First-principles data

Compound	Symmetry	System	Theory	Remark	Estimated energy of Ce³⁺'s lowest 4f-5d absorption [eV]
cubic Ba₃B₂N₄	Pm3̄m	-	r2SCAN+U ΔSCF, scaled to measurement	-	2.54
cubic Gd₂O₃	-	site: Gd1	PBEsol ΔSCF, scaled to measurement	-	2.60
trigonal LaGeSbO₆	P312	-	r2SCAN+U ΔSCF, scaled to measurement	-	3.75
monoclinic LiSr₂Mg₂ScN₄	P2₁/m	-	r2SCAN+U ΔSCF, scaled to measurement	-	1.76
orthorhombic CaAl₂O₄	Pnma	-	PBEsol ΔSCF, scaled to measurement	-	3.38
KYSiS4	P21	-	PBEsol ΔSCF, scaled to measurement	-	2.90
tetragonal RbBa₂Sr₂Ca₂H₅S₄	I4/mmm	-	r2SCAN+U ΔSCF, scaled to measurement	in a strongly distorted host	2.75
trigonal LaGdO₃	P3m1	-	PBEsol ΔSCF, scaled to measurement	-	3.04
gamma-Ca₂SiO₄	-	-	r2SCAN+U ΔSCF, scaled to measurement	-	2.63
monoclinic Li₄Sr₃Si₂N₆	Cm	-	PBEsol ΔSCF, scaled to measurement	-	1.90
Ba7AgGa5Se15	P31c	-	r2SCAN+U ΔSCF, scaled to measurement	-	2.90
monoclinic LiCaAlN₂	P2/m	-	r2SCAN+U ΔSCF, scaled to measurement	-	1.06
tetragonal KLi₂Ba₂H₅Cl₂	I4/mmm	-	r2SCAN+U ΔSCF, scaled to measurement	-	3.28
tetragonal LiBaMgGaSiN₄	I4̄	-	r2SCAN+U ΔSCF, scaled to measurement	-	1.86
monoclinic BaSrLuH₇	C2/c	-	r2SCAN+U ΔSCF, scaled to measurement	in a strongly distorted host	2.34
tetragonal La₃Si₆N₁₁	P4bm	-	r2SCAN+U ΔSCF, scaled to measurement	-	2.77
monoclinic LiBaGaN₂	P2₁/c	-	r2SCAN+U ΔSCF, scaled to measurement	-	2.14
NaLiGd2Si4N8	Pca21	-	r2SCAN+U ΔSCF, scaled to measurement	-	2.66
monoclinic GdSiO₃	P2₁/c	-	PBEsol ΔSCF, scaled to measurement	-	3.54
monoclinic LiYMgB₂N₄	P2/m	-	PBEsol ΔSCF, scaled to measurement	-	2.46
SrCa(CO3)2	Pmc21	-	PBEsol ΔSCF, scaled to measurement	-	3.72
monoclinic Ca₂Si₅N₈	P2₁	-	r2SCAN+U ΔSCF, scaled to measurement	-	2.77
Li8Sr3Ca3CuP3N12	P21	-	r2SCAN+U ΔSCF, scaled to measurement	-	1.58
triclinic Rb₄Sr₂ZrNbO₇N	P1	-	r2SCAN+U ΔSCF, scaled to measurement	-	2.12